Calculated properties

According to DFT-r2SCAN, tetragonal thorium chloride (space group I4_1/a, No. 88) has an average volume per atom of 27 A^3/atom. As measured, ThCl4 (I41/amd) has a volume of 26.98 Å³/atom (diffraction).
At the r2SCAN+rVV10 level, orthorhombic CsCuZn2Se3 (space group Ama2, No. 40) shows an E_form of -0.8 eV per atom.
According to r2SCAN+U, cubic RbMnCrF6 (space group F-43m, No. 216) has a theoretical lowest direct bandgap of 3.51 eV.
According to DFT-r2SCAN, orthorhombic NaRhTiO4 (space group Cmc2_1, No. 36) has a ρ of 5.38 g/cm3, a formation energy ΔEcp relative to the most competing phases of 50 meV per atom and a cohesive energy (E_coh) of 5.37 eV per atom.
At the DFT-r2SCAN level, monoclinic gallium(III) phosphate (space group C2, No. 5) shows a net magnetic moment μ of 0.0 μB per atom.
At the r2SCAN+U level, monoclinic KNd2NiO5 (space group P2_1/c, No. 14) shows a ρ of 6.04 g/cm3.
At the DFT-r2SCAN level, hexagonal ScCoSn (space group P6_3mc, No. 186) shows a current spin polarization along the optimal direction of 0.0 %, a max. AM spin splitting of 0.00 eV, a mean altermagnetic band splitting of 0.000 eV and an altermagnetic (AM) stabilisation energy ΔE = min(E_non-AM) − min(EAM) of -107.3 meV per magnetic atom.
At the r2SCAN+rVV10 level, cubic Cs2HgMnCl6 (space group Fm-3m, No. 225) shows a net magnetic moment μ of 0.0 μB per atom.
According to DFT-r2SCAN, tetragonal HfCo4Si2 (space group P4_2/mnm, No. 136) has an average volume per atom of 12 A^3/atom.
According to r2SCAN+rVV10, β-Pd2As (treated as non-magnetic) has a shear modulus μ of 18 GPa and an E of 51 GPa.
According to DD-r2SCANH with spin-orbit coupling, Sr2NiH4 (space group C2/c) has an offset of the lowest direct gap above the band gap computed with DD-r²SCANH of 0.02 eV.
At the DFT-HSE06 level, orthorhombic CuAuI2 (space group Ibam, No. 72) shows a theoretical lowest direct bandgap of 2.55 eV.
At the DFT-r2SCAN level, hexagonal BaLa2Zn3Sn3 (space group P6_3/mmc, No. 194) shows a largest atomic magnetic moment of 0.05 Bohr magnetons, a saturation magnetisation μ_0M_s of 0.02 T and a spin polarization ratio at the Fermi energy (absolute value) of 20 %.
At the r2SCAN+rVV10 level, orthorhombic diarsenic tritelluride (space group Pnma, No. 62) shows an average volume per atom of 32 A^3/atom. Experimentally, As2Te3 (C2/m) has a volume of 28.35 Å³/atom (300 K, diffraction).
According to DFT-r2SCAN, monoclinic BaCuFeSe3 (space group C2/m, No. 12) has a net magnetic moment μ of 0.0 μB per atom.
According to DFT-r2SCAN, ReNi2Ir (space group Pmmn) has a theoretical band gap of 0.0 eV.
At the r2SCAN+rVV10 level, monoclinic (H3O)UO2(PO4) (space group Pc, No. 7) shows a net magnetic moment μ of 0.0 μB per atom.
According to r2SCAN+rVV10, cubic NaNiBe12 (space group Fm-3c, No. 226) has a ρ of 2.27 g/cm3, a formation energy ΔEcp relative to the most competing phases of 167 meV per atom, a cohesive energy (E_coh) of 3.70 eV per atom and a N(EF) of 0.39 per eV per atom.
According to DFT-r2SCAN, Nb4AuCd (space group Cmmm) has a net magnetic moment μ of 0.0 μB per atom.
According to DFT-r2SCAN, tetragonal iron monogermanide (space group I-4m2, No. 119) has a largest atomic magnetic moment of 2.83 Bohr magnetons, a saturation magnetisation μ_0M_s of 0.00 T, a spin polarization ratio at the Fermi energy (absolute value) of 0.0 % and an energy of the lowest non-ferromagnetic order relative to the ferromagnetic state of -52 meV per magnetic atom. Experiment gives FeGe (cubic B20, P213) a saturation moment per atom of 0.5 μB. Experiment gives FeGe (hexagonal, P6/mmm) an ordered moment of 1.67 μB (for Fe, 4.2 K).
According to DFT-HSE06, tetragonal Cs2PdH2 (space group I4/mmm, No. 139) has a theoretical band gap of 2.0 eV.
At the DFT-r2SCAN level, CoTi3S6 (space group P-31c) (remark: the magnetic order is undecided) shows a net magnetic moment μ of 0.0 μB per atom. Experimentally, CoTi3S6 (phase not stated) has a saturation moment per atom of 0.05 μB (saturation moment, per intercalated metal atom).
According to DFT-r2SCAN, orthorhombic CsLuCdTe3 (space group Cmcm, No. 63) has an E_form of -1.3 eV per atom.
At the DFT-r2SCAN level, orthorhombic SrCaFe2O6 (space group Pmn2_1, No. 31) shows a ρ of 5.11 g/cm3, a formation energy ΔEcp relative to the most competing phases of 15 meV per atom, a cohesive energy (E_coh) of 5.29 eV per atom and a N(EF) of 0.02 per eV per atom.
According to r2SCAN+rVV10, half-Heusler ErNiSb (remark: 4f moments left out) has a net magnetic moment μ of 0.0 μB per atom.
At the DFT-r2SCAN level, orthorhombic HfSnSeS2 (space group Pnma, No. 62) shows an average volume per atom of 26 A^3/atom.
At the DFT-r2SCAN level, LuMn3Rh4 (space group Im-3m) shows a ρ of 10.34 g/cm3, a formation energy ΔEcp relative to the most competing phases of 14 meV per atom, a cohesive energy (E_coh) of 5.03 eV per atom and a N(EF) of 0.67 per eV per atom.
At the DFT-r2SCAN level, hexagonal Mn2CoGe2 (space group P-6m2, No. 187) shows a net magnetic moment μ of 0.0 μB per atom.
At the r2SCAN+rVV10 level, rhombohedral WAsTe (space group R-3m, No. 166) shows a net magnetic moment μ of 0.0 μB per atom.
According to DFT-r2SCAN, monoclinic Ni3Fe2Te2O12 (space group C2, No. 5) has a net magnetic moment μ of 0.0 μB per atom.
At the DFT-r2SCAN level, Si5TeO12 (space group C2) shows a ρ of 3.03 g/cm3, a formation energy ΔEcp relative to the most competing phases of 88 meV per atom and a cohesive energy (E_coh) of 5.92 eV per atom.
At the DFT-r2SCAN level, trigonal LiMgAlH6 (space group P321, No. 150) shows a ρ of 1.35 g/cm3, a formation energy ΔEcp relative to the most competing phases of -12 meV per atom and a cohesive energy (E_coh) of 2.57 eV per atom.